DFT results

As measured, CuFeO2 (R-3m) has a thermal conductivity of 6 W/(m K) (304 K). When 3R-cuprous ferrite (temperature: 300) is calculated with Boltzmann equation in the hybrid HSE06 (remark: without scattering by spins), the average κL at 300 K (HSE06, BTE) is 24.53 W/m·K, the lattice contribution to the thermal conductivity at 300 K, minimized over direction (Boltzmann equation, HSE06 hybrid functional) is 19.10 W/m·K and the κL anisotropy (max/min) at 300 K from the HSE06 phonon BTE is 1.85. When triclinic Ca₄CrV₃O₁₂ (space group P1̄) is calculated with r²SCAN (remark: the magnetic order is undecided), the maximum local magnetic moment is 2.21 μ_B, the spontaneous magnetization is 0.05 T, the magnitude of the spin polarization at the Fermi level is 100 % and the min(E_non-FM) − EFM is -39 meV per magnetic atom. We ran r2SCAN+U, Reuss's bound at 300 K on triclinic Li₅Cr₂V₅O₁₂ (space group P1) and found that its B_Reuss at 300 K at the r2SCAN+U level is 143.5 GPa. When rhombohedral ThHfN₂ (space group R3̄m) is calculated with GGA-PBEsol, the crystallographic density Dx is 13.27 g cm⁻³, the decomposition energy (negative if stable) is 14 meV per atom and the DOS at the Fermi level is 0.30 per eV per atom. When orthorhombic LaLuWB₆ (space group Pbam) is calculated with r²SCAN, the total magnetic moment per atom is 0.00 Bohr magnetons per atom. Experimentally, Ga2O3 (Pna21) has a Young's modulus of 256.1 GPa (film, (001) face, nanoindentation). Experimentally, Ga2O3 (β, C2/m) has a shear modulus of 88 GPa (Voigt average from measured single-crystal stiffnesses). We ran r²SCAN on kappa-Ga2O3 (space group Pna21) and found that its modulus of rigidity is 77 GPa and its Young's modulus of elasticity is 205 GPa. When tetragonal GeSi₇C₈ (space group P4̄m2) is calculated with r²SCAN, the crystallographic density Dx is 3.60 g cm⁻³, the decomposition energy (negative if stable) is 51 meV per atom and the E_coh per atom is 6.30 eV/atom. We ran r²SCAN on tetragonal Na₃MgP (space group P4/nmm) and found that its crystallographic density Dx is 1.47 g cm⁻³, its decomposition energy (negative if stable) is 25 meV per atom, its E_coh per atom is 2.10 eV/atom and its DOS at the Fermi level is 0.21 per eV per atom. We ran Boltzmann equation in PET-MAD, on a structure that the potential relaxed and DFT didn't on monoclinic LaScP₂O₂N₄ (space group C2/c) (temperature: 300) and found that its wave-like tunneling fraction of κL at 300 K from the Boltzmann transport equation with a machine learning potential is 4.60 %, its MLIP-BTE ratio of four-phonon to total scattering for heat-conducting modes at T = 300 K is 2.3 %, its Λ50 at 300 K (phonon BTE, MLIP) is 43.5 nm, its lattice thermal conductivity κa at 300 K (Boltzmann transport, ML potential) is 7.23 W/m·K, its BTE-calculated LTC along the b axis at 300 K using a machine-learning force field (MLFF) is 5.10 W/m·K and its lattice thermal conductivity along the c axis at 300 K (BTE, MLIP) is 10.97 W/m·K. When orthorhombic MgAlB₄ (112) (space group Immm) is calculated with r²SCAN, the E_vac − EF is 4.12 eV. We ran r²SCAN on tetragonal molybdenum monocarbide (space group I4₁md) and found that its K0 is 367 GPa. When orthorhombic ScHfB₄ (space group Immm) is calculated with GGA-PBEsol, the K0 is 232 GPa. We ran r2SCAN+rVV10 on rhombohedral MgGa₂Se₂S₂ (space group R3̄m) and found that its K0 is 39 GPa. We ran r2SCAN's bands fitted to HSE06's (with spin-orbit coupling) on Lu2Y2C3 (space group I213) (temperature: 600, bands: hse06, carriers: holes, doping: 19) and found that its bandgap of the input band structure (HSE06 with SOC) is 1.20 eV. When triclinic Bi₃Mg₂Ta₃O₁₄ (space group P1) is calculated with r²SCAN, the volume per atom is 13.4 Å^3/atom. We ran r2SCAN+rVV10 on monoclinic Tl₂SiTe₂Se (space group P2₁/c) and found that its modulus of rigidity is 9 GPa and its Young's modulus of elasticity is 24 GPa. We ran r²SCAN on orthorhombic MgCu₆Ga₆ (101) (space group Immm) and found that its surface energy γ is 1.00 J m-2. We ran r2SCAN+rVV10 on orthorhombic Tm₃S₄ (space group Cmmm) and found that its lowest of the three principal plasma energies is 3.47 eV, its median-to-maximum ratio of the plasma frequencies along the three principal axes is 0.98, its fraction of incident solar radiation absorbed by a flat surface is 59 %, its visible light transmittance of a film 10 nm thick is 90 %, its quasi-static Q_LSPR (−ε1/ε2) at 1064 nm is 5.07 and its 1064 nm reflectivity is 83 %. When rhombohedral TiVO₃ (space group R3̄) (temperature: 600) is calculated with HSE (remark: without scattering by spins), the lattice thermal conductivity (LTC) along the highest-LTC direction, HSE06-BTE, 600 K is 6.89 W/m·K, the isotropic average of κl at 600 K in the absence of isotopic disorder (HSE06 Boltzmann transport calculation) is 6.49 W/m·K, the κL along a at 600 K (HSE06, BTE) is 6.28 W/m·K, the lattice contribution to the thermal conductivity along b at 600 K (Boltzmann transport, HSE06 hybrid functional) is 6.28 W/m·K and the lattice thermal conductivity along the c axis at 600 K (BTE, HSE06) is 6.89 W/m·K. When monoclinic Mn₅Fe₂ (space group C2/c) is calculated with r²SCAN, the formation enthalpy is 0.08 eV/atom. We ran r2SCAN+rVV10 on monoclinic GeSiSe₂ (space group P2₁/m) and found that its calculated Eg is 0.09 eV. We ran AMSET without the carriers' screening of phonons (r2SCAN's bands fitted to HSE06's, with spin-orbit coupling) on tetragonal Ag₂MgSiTe₄ (space group I4̄2m) (temperature: 600, bands: hse06, carriers: holes, doping: 19) and found that its Seebeck coefficient calculated with AMSET at 600 K and a hole concentration of 10¹⁹ cm⁻³ is 353 uV/K, its AMSET-calculated p-type power factor maximized over carrier concentration at 600 K is 13.0 μW/(cm K²), its peak thermoelectric power factor (PF) for holes along the most favorable axis calculated with AMSET at 600 K is 14.3 μW/(cm K²), its ratio of the maximum p-type power factor along the best axis to the worst-axis power factor at the same carrier concentration (AMSET, 600 K) is 1.4 and its figure of merit zT at 600 K and optimal hole doping, using an assumed value of κl is 0.50. When Ca4CoHf5Ti5SbO28 (space group P1) is calculated with r2SCAN+rVV10, the K0 is 183 GPa. We ran r2SCAN+rVV10 on monoclinic Pb₄MgSe₅ (space group C2/m) and found that its K0 is 53 GPa.